Mg3BeN2O [P4/mmm] | DFT-PBEsol (remark: without LO-TO splitting) | ω_max(Γ): 1282 cm-1
cobalt mononitride [F-43m], -4.5% axial strain in the [110] direction | DFT-HSE06 (remark: without LO-TO splitting) | ω_max(Γ): 733 cm-1
Sr2YAgSe4 [P2/m] | PET-OMAD-S (machine-learned potential) (remark: without LO-TO splitting) | ω_max(Γ): 193 cm-1
Pd3Cu2Ge (palladium copper germanide) [Cmmm], -2% axial strain in the [010] direction | DFT-HSE06 (remark: without LO-TO splitting) | ω_max(Γ): 214 cm-1
intermetallic MnFe2Ga3 [Cmmm] | DFT-r2SCAN (remark: without LO-TO splitting) | ω_max(Γ): 325 cm-1
La2CuGe [Fm-3m] | DFT-PBEsol (remark: without LO-TO splitting) | ω_max(Γ): 140 cm-1
Pb3Sn2SeTe4 [I4mm], -1.2% axial strain in the [100] direction | DFT-r2SCAN (remark: doubtful: the cell may not be fully relaxed; without LO-TO splitting) | ω_max(Γ): 137 cm-1
TiNbSe4 (titanium niobium selenide) [P2/m], biaxially strained by -2% in the (001) plane | r²SCAN+D3(BJ) (remark: without LO-TO splitting) | ω_max(Γ): 325 cm-1
AuGaSiSe4 [I-4] | DFT-r2SCAN (remark: without LO-TO splitting) | ω_max(Γ): 411 cm-1
NaScO2 (sodium scandium oxide) [I-42d] | PET-OMat-S (machine-learned potential) (remark: without LO-TO splitting) | ω_max(Γ): 660 cm-1
KNa3TiS4 [P-43m] | DFT-PBEsol (remark: without LO-TO splitting) | ω_max(Γ): 419 cm-1
GaAlN2 (gallium aluminum nitride) [R-3m], at 6 GPa | DFT-r2SCAN (remark: without LO-TO splitting) | ω_max(Γ): 737 cm-1
Ge4SSeTe2 [R-3m] | DFT (LDA) (remark: without LO-TO splitting) | ω_max(Γ): 214 cm-1
Sr6SiGeO2 [Imm2], at 0.5 GPa | PET-OMAD-S (machine-learned potential) (remark: without LO-TO splitting) | ω_max(Γ): 359 cm-1
intermetallic Ta3W2V [P4/mmm] | DFT-PBEsol (remark: without LO-TO splitting) | ω_max(Γ): 241 cm-1
InPS3Se [P1], -1.5% uniaxial strain along [001] | DFT-r2SCAN (remark: without LO-TO splitting) | ω_max(Γ): 545 cm-1
PbSe [P21/m], at 1.5 GPa | DFT-r2SCAN (remark: without LO-TO splitting) | ω_max(Γ): 166 cm-1
Pb2SeTe [Pmm2], +2.4% axial strain along [010] at fixed cross-section | HISS (remark: without LO-TO splitting) | ω_max(Γ): 99 cm-1
monoclinic wolframite-type cupric tungstate | DFT-r2SCAN (remark: not the ground state; without LO-TO splitting) | ω_max(Γ): 911 cm-1; vs experiment: CuWO4 (P-1): highest zone-centre phonon = 906 cm⁻¹ (single crystal, Raman scattering)
Nb2Mo4IrPt [Pm] | DFT-PBEsol (remark: without LO-TO splitting) | ω_max(Γ): 304 cm-1
HfWS2Te2 [P3m1] | rVV10 (remark: without LO-TO splitting) | ω_max(Γ): 346 cm-1
FeAuF6 [R-3], +1.6% biaxial strain in the (10-10) plane, other dimensions held | DFT-HSE06 (remark: without LO-TO splitting) | ω_max(Γ): 586 cm-1
intermetallic Nb3Au2 [I4/mmm], biaxially strained by -2.4% in the (001) plane | DFT-HSE06 (remark: without LO-TO splitting) | ω_max(Γ): 259 cm-1
palmierite-type Ba3Nb2O8, biaxially strained by -3% in the (10-10) plane, cell otherwise fixed | DFT-r2SCAN (remark: without LO-TO splitting) | ω_max(Γ): 894 cm-1
Cs2LiInF6 (cesium lithium indium fluoride) [P-3m1] | DFT-r2SCAN (remark: without LO-TO splitting) | ω_max(Γ): 521 cm-1
BaSrCdAs2 (barium strontium cadmium arsenide) [Cmc21], biaxially strained by -3% in the (001) plane | DFT-r2SCAN (remark: without LO-TO splitting) | ω_max(Γ): 192 cm-1
intermetallic TaCu3 [Pm-3m] | DFT-PBEsol (remark: without LO-TO splitting) | ω_max(Γ): 179 cm-1
intermetallic WMoNiAl [F-43m] | DFT-r2SCAN (remark: without LO-TO splitting) | ω_max(Γ): 316 cm-1
SrSnO3 [Cmcm], -0.8% uniaxial strain along [100] | DFT-PBEsol (remark: without LO-TO splitting) | ω_max(Γ): 656 cm-1
Sc2Co3Ga [R-3m], -0.5% uniaxial strain along [1-100] | DFT-PBEsol (remark: without LO-TO splitting) | ω_max(Γ): 352 cm-1
Mg3Y2Hf [P4/mmm] | MACE-MPA-0 (machine-learned potential) (remark: without LO-TO splitting) | ω_max(Γ): 244 cm-1
BaSF [C2/m] | HSEsol+SOC (remark: without LO-TO splitting) | ω_max(Γ): 522 cm-1